Calculations on CsHSO4 [P21/c] with PBE yield an a of 8.406 Å, a lattice parameter b of 5.984 Å, a lattice parameter c of 11.31 Å, a density of 3.105 g/cm3, an average distance from each atom to its closest neighbor of 1.584 Å and an angle β between the conventional lattice vectors a and c of 120.2 deg. When it is measured, a = 7.781, b = 8.147, c = 7.722 Å (single crystal, single-crystal X-ray diffraction, on the paper's own axes) and the density is 3.352 g/cm³ (289 K).
With SCAN, we obtain for tetragonal Fe$_5$Rh$_4$Ni [#83] (remark: doubtful: it includes the strain energy of another functional's geometry) a ΔH$_f$ of -0.19 eV/atom.
With LDA, we obtain for hexagonal Fe$_7$Ni [#187] ([0001] axis strained uniaxially by -3%) a net magnetic moment μ of 0.23 μB per atom.
Calculations on Zn4S3Te [Cm] (at 8 GPa) with PBE yield an a of 14.27 Å, a lattice parameter b of 3.848 Å, a lattice parameter c of 6.616 Å, a density of 5.005 g/cm3, an average distance from each atom to its closest neighbor of 2.322 Å and a shortest S–neighbor distance in the first coordination shell of 2.273 Å.